First-principles data

At the r2SCAN level, tetragonal IrCo₄Al₅ (P4/mmm, No. 123) shows a cell volume per atom of 12 Å³/atom.

According to r2SCAN+rVV10, Nb8Mn (I4/mmm) has a cell volume per atom of 17 Å³/atom.

At the SevenNet-l3i5 (machine-learned potential) level, orthorhombic W₄Ru₃Co (Fmmm, No. 69) shows a cell volume per atom of 15 Å³/atom.

At the PBEsol level, monoclinic Fe₅Co₂Ni₅ (C2/m, No. 12) shows a cell volume per atom of 11 Å³/atom.

At the rVV10 level, monoclinic CaTlBr₃ (P2₁/m, No. 11) shows a cell volume per atom of 34 Å³/atom.

At the r2SCAN level, trigonal Ta₄TiRu₇ (P3m1, No. 156) shows a cell volume per atom of 16 Å³/atom.

According to PBEsol, monoclinic Ba₂IrCuS₅O (Cm, No. 8) has a cell volume per atom of 20 Å³/atom.

At the PBEsol level, monoclinic SrMgHg₂Al₂ (C2/m, No. 12) shows a cell volume per atom of 23 Å³/atom.

At the PET-MAD-S 1.6 (machine-learned potential) level, monoclinic lanthanum yttriate (C2/m, No. 12) shows a cell volume per atom of 15 Å³/atom.

At the PBEsol level, rock-salt columbium carbide (Fm3̄m, No. 225) shows a cell volume per atom of 11 Å³/atom. When it is measured, the volume is 11.16 Å³/atom (diffraction).

According to N12, orthorhombic Zr₈AlIn₃ (Imm2, No. 44) has a cell volume per atom of 21 Å³/atom.

At the MEAM (force field) level, tetragonal Mn₄Co₃Ni (I4/mmm, No. 139) shows a cell volume per atom of 11 Å³/atom.